Calculated properties

Calculations on Cu2SrB2O6 (space group I4/mcm) with DFT (PBE) (remark: not the ground state) yield a largest spin moment on one atom of 0.587 μB.

Calculations on the Ga2NP (11-20) surface (space group P3m1) (slab thickness = 5.3 Å) with DFT (PBEsol) yield an electron affinity of 4.41 eV.

With DFT (PBE), we obtain for gadolinium iron antimonide (GdFe2Sb2) (space group I4/mmm) a lattice constant a of 3.921 Å, a lattice constant c of 13.74 Å, a density of 8.057 g/cm³, a mean distance to the nearest neighbour of 2.755 Å and a shortest distance between two atoms of 2.633 Å.

Calculations on zirconium titanium niobium nitride (ZrTiNbN3) (space group Imm2) with PET-OMAD-S (machine-learned potential) yield a shear modulus (Hill average) of 133.3 GPa and a Young's modulus (Hill average) of 342.1 GPa.

With DFT (PBEsol), we obtain for β-potassium bismuth sulfide a theoretical widest gap near the Fermi level of 1.399 eV and a theoretical gap between filled and empty levels of 1.399 eV. Experimentally, KBiS2 (R-3m) has a band gap of 1.55 eV (powder, diffuse reflectance).

With MACE-MPA-0 (machine-learned potential), we obtain for the (0001) surface of dhcp Co (space group P63/mmc) (6.1 Å film) a surface energy of 2.25 J/m². Experiment gives Co (Fm-3m) a mean surface energy of 1.95 J/m² (solid at melting point).

With DFT (PBE), we obtain for intermetallic AgPb (space group Pm-3m) a volume of 24.6 Å³ per atom.

Calculations on an arsenic substitutional on silicon (As_{Si}) in zirconium copper silicide (Zr3Cu4Si2) (space group P31m) (site fraction 1/6) with SevenNet-0 (machine-learned potential) yield a substitution energy of -0.33 eV.

With r2SCAN meta-GGA, we obtain for neutral copper in an interstitial position (Cu_{i}) in hexagonal cesium magnesium chloride (cell size N_atoms = 30) a largest shift of a host atom of 0.298 Å.

With PET-OMat-S+D3(BJ) (machine-learned potential), we obtain for ordered In0.25Ga0.25Al0.5P0.75As0.25 (space group Pm) a volume of 22.1 Å³ per atom.

Calculations on the ordered Hg0.5Zn0.5S0.5Se0.5 (11-20) surface (space group R3m) (slab thickness = 4.1 Å) with PBEsol+D3(BJ)+U (remark: doubtful: it includes the strain energy of another functional's geometry) yield a surface energy of 0.45 J/m².

With PBE0, we obtain for ordered Ba0.5Sr0.5C2N2S2 (space group C2) a theoretical band gap of 5.65 eV.

With SevenNet-0 (machine-learned potential), we obtain for the ilmenite sodium bismuthate (11-20) surface (slab thickness = 8.4 Å) a surface energy of 0.79 J/m².

With DFT (PBE), we obtain for tantalum tungsten nitride (TaWN2) (space group P-6m2) a density of states within about 0.2 eV of the Fermi level of 0.419 states/eV per atom and a mean Fermi velocity of 5.561 10⁵ m/s.

Calculations on the M'-yttrium tantalate (010) surface (slab thickness = 16.3 Å) with DFT (PBEsol) yield an electron affinity of 3.52 eV.

Calculations on the (100) surface of FeCoNi (space group I4mm) (6.1 Å film) with DFT (PBEsol) yield a mean distance to the nearest neighbour of 2.371 Å, a distance between the film's outermost nuclei of 4.751 Å and a shortest distance between two atoms of 2.320 Å.

With DFT (PBE), we obtain for ordered Ge0.5Si0.5O2 (space group C2) a volume of 16.8 Å³ per atom.

Calculations on Ga substituting for Al (next to 1 As and 3 P) in Al2PAs (space group Cm) (under -3.6% of biaxial strain in the (11-20) plane ({110} on the underlying cubic axes), 1 in 18) with r2SCAN meta-GGA (remark: doubtful: it includes the strain energy of another functional's geometry) yield a substitution energy of 0.49 eV.

Calculations on the (100) surface of anatase-type SnO2 (space group I41/amd) (6.0 Å film) with r2SCAN meta-GGA (remark: doubtful: it includes the strain energy of another functional's geometry) yield a surface energy of 1.27 J/m².

With DFT-LDA, we obtain for a (001) slab of zirconium carbide (ZrC) (thickness ~9 Å, Hf replacing the outermost Zr atoms) a theoretical band gap of 0.00 eV.

Calculations on the hexagonal palladium silicide (10-10) surface (slab thickness = 16.8 Å) with DFT (PBEsol) yield a work function of 4.81 eV. When Pd2Si (P-62m) is measured, the work function is 5.1 eV.

Calculations on CuCoGeSi (space group Pmn21) with DFT (PBE) yield a density of states within about 0.2 eV of the Fermi level of 0.369 states/eV per atom.

Calculations on the (110) surface of YScInN3 (space group I4mm) (7.0 Å film) with r²SCAN+rVV10 yield an ionization potential of 3.82 eV.

With PBE+D3, we obtain for the ordered Mg0.2Cd0.4Zn0.4Te (010) surface (space group Imm2) (slab thickness = 6.7 Å) a theoretical band gap of 1.79 eV.